Computed values

| crystal | symmetry | case | theory | remark | calculated band gap [eV] | expt. |
|---|---|---|---|---|---|---|
| AgAlSe₂ (silver aluminium diselenide) | P3m1 | (11-20) surface, slab thickness = 7.4 Å | DFT (r2SCAN) | doubtful: the cells may differ in a second way, such as a distortion that only some of them made, so their differences needn't come from the stated change | 2.50 | bulk AgAlSe2 (I-42d): band gap = 2.55 eV |
| La₂ScGe₂ (lanthanum scandium germanide) | - | (100)-oriented film, ~8 Å thick, indexed on the ordered crystal's axes, outermost La replaced by Lu | hybrid DFT (HSE06) | - | 0.00 | - |
| ordered Hf₀.₅Zr₂.₅In₂ | P4/mmm | (110) surface, slab thickness = 4.4 Å | r2SCAN+SOC | - | 0.00 | - |
| Sn₃ZnO₄ (tin zinc oxide) | Amm2 | 2D sheet, 1-layer | r2SCAN+D3(BJ) | - | 2.96 | - |
| Hf4NiGe | I422 | - | hybrid DFT (HSE06) | - | 0.00 | - |
| TbAgTe₂ (terbium silver telluride) | P-42₁m | - | TASK | not the ground state | 0.55 | - |
| intermetallic Ni₃Sn | I4/mmm | - | DFT (PBEsol) | - | 0.00 | Ni3Sn (P63/mmc): band gap = 0 eV (metallic, no gap) |
| CrP₄ (chromium tetraphosphide) | - | (001)-oriented film, roughly 11 angstroms thick | PBEsol+DMFT | - | 0.00 | - |
| perovskite calcium hafnium sulfide | - | (100) surface, slab thickness = 10.4 Å | HSEsol | - | 2.62 | - |
| ordered Rb₀.₅K₀.₅ZnP | P-3m1 | - | DFT (LDA) | - | 0.68 | - |
| 2H-YCuO2 | P63/mmc | (11-20) surface, 7.0 Å film | hybrid DFT (HSE06) | - | 3.44 | bulk YCuO2 (phase not stated): optical gap = 3.5 eV |
| Ru₃B (ruthenium boride) | Cmcm | (110) surface, slab thickness = 8.0 Å | DFT (PBEsol) | - | 0.00 | - |